Computed values

MgZn2S3 in I-4m2, No. 119, at 3 gigapascals / GGA-PBEsol (remark: without LO-TO splitting) / highest-frequency Γ mode without LO–TO splitting 406 cm⁻¹
Na2LiRhCl6 in R3, No. 146, [0001] axis strained uniaxially by +0.8% / r²SCAN / strain energy Es 0.095 meV/atom / uniaxial normal stress (compression negative) 0.162 GPa
Sn3Si5GeC3 in Cm, No. 8 / HISS+SOC / computed direct gap Eg,dir 0.680 eV
Li2InGaSe4 in I-4, at 8 GPa / r2SCANh / computed direct gap Eg,dir 3.395 eV
CaLaPdCu in Amm2, No. 38 / SevenNet-0 (machine-learned potential) / bulk modulus B 50 GPa
LaYAgZn in F-43m, No. 216 / PBEsol+SOC / cell volume per atom 24.3 Å3/atom
Ge3Si in P-6m2, No. 187 / HISS+SOC / computed energy band gap 0.92 eV
CoGaF6 in R-3, No. 148 / PBEsol+U / magnetic moment per atom 0.50 μB/atom
MgCd2SnO4 in R3m / PET-OMat-S (machine-learned potential) / cell volume per atom 16.5 Å3/atom
wurtzite CdS in P63mc, -2% uniaxial strain along [0001] / vdW-DF3-opt1 / computed energy band gap 1.01 eV [experiment: unstrained CdS (P63mc): band gap 2.58 eV (at 1.3 K)]
MgHgSn2P4 in I-4, +1.6% uniaxial strain along [001], other dimensions held / r²SCAN / strain energy Es 1.785 meV/atom / uniaxial normal stress (compression negative) 1.405 GPa
CaRhZn in Imma, No. 74 / r2SCAN+SOC / electronic DOS in a window of about ±0.2 eV centered on the Fermi energy 0.469 states/eV per atom
B4P3N in Imm2 / rVV10 / formation energy -0.20 eV per atom
Mg6La4LiAg in Fmm2, No. 42 / r2SCAN+SOC / electronic DOS in a window of about ±0.4 eV centered on the Fermi energy 0.756 states/eV per atom
CaCuTeF in P4/nmm, No. 129, +1.5% biaxial strain in (001), no Poisson relaxation / r2SCANh / computed energy band gap 2.71 eV
kesterite Cu2ZnGeTe4, under biaxial strain of +1% in the (110) plane / HSE / cell volume per atom 27.9 Å3/atom
AgCu7 in P4/mmm, No. 123 / HSE / computed energy band gap 0.00 eV
YSc2In2N5 in I4/mmm / GGA-PBEsol / conduction-band effective mass 0.32 m₀
HfRuI6 in P-31m, +0.75% biaxial strain in the (0001) plane / r2SCAN+D3(BJ) / lowest zone-centre optic mode frequency (negative when imaginary) -47.63 cm⁻¹
AgCu2SbTe4 in I-42m / LDA / cell volume per atom 28.5 Å3/atom
Cs2AgCl7 in I4/mmm, No. 139 / MACE-MPA-0 (machine-learned potential) / cell volume per atom 34.1 Å3/atom
WTiSe3Te in P3m1, No. 156 / HSE06+D3(BJ) / cell volume per atom 20.5 Å3/atom
BeCd2ZnS4 in R3m, No. 160 / GGA-PBEsol / cell volume per atom 20.5 Å3/atom
CrO in P42/mmc / r2SCAN+SOC (remark: not the ground state) / electronic DOS in a window of about ±0.2 eV centered on the Fermi energy 0.264 states/eV per atom / largest single-site spin moment (m_max) 3.201 μ_B / highest atom-resolved orbital moment mL in absolute value 0.016 μ_B
InGa4As5 in I-4m2, No. 119 / HSEsol / computed direct gap Eg,dir 0.964 eV [experiment: Ga0.8In0.2As (alloy, F-43m): band gap 1.13 eV (film, 300 K, direct; epitaxial single crystal on (100) GaAs, n = 1e17-1e18 cm-3, electroreflectance)]
ZrWSe2Te2 in P-6m2, No. 187 / rVV10 / lowest zone-centre optic mode frequency (negative when imaginary) 18.36 cm⁻¹
Pb2ScNbO6 in P4/mmm, No. 123 / HSE (remark: doubtful: it includes the strain energy of another functional's geometry) / formation energy -2.34 eV per atom
Mn3Ge in Fm-3m, No. 225 / PBEsol+SOC / magnetic moment per atom 1.80 μB/atom [experiment: Mn3Ge (D0_22, I4/mmm): saturation moment per atom 0.23 μB (298 K, composition Mn3.4Ge)]
Zn2SSe in P-4m2, No. 115, under biaxial strain of +0.8% in the (001) plane / GGA-PBEsol / static εr 9.8
fcc Au / GGA-PBEsol / electronic DOS in a window of about ±0.2 eV centered on the Fermi energy 0.285 states/eV per atom / average Fermi velocity 13.34 10⁵ m/s / free-carrier plasma energy averaged over all directions 8.926 eV / mean ρ0 × λ over crystal directions 8.362 10⁻¹⁶ Ω m² [experiment: plasma energy 9 eV (Drude, interband term separate)]
Ca2TiO4 in I4/mmm / r²SCAN / cell volume per atom 12.5 Å3/atom
MgCdZn2S3Se in Cm, No. 8 / LDA / direction-averaged hole mass mh (harmonic mean) 0.392 m₀ / GH 24.53 GPa / E_VRH 65.98 GPa / highest Γ-point phonon frequency of the simulation cell 357.7 cm⁻¹ / energy of mixing ΔE_mix (reference states: Cd2Zn2S3Se and Mg2Zn2S3Se, both in space group Cmm2) -0.796 meV/atom / ν (Hill average) 0.345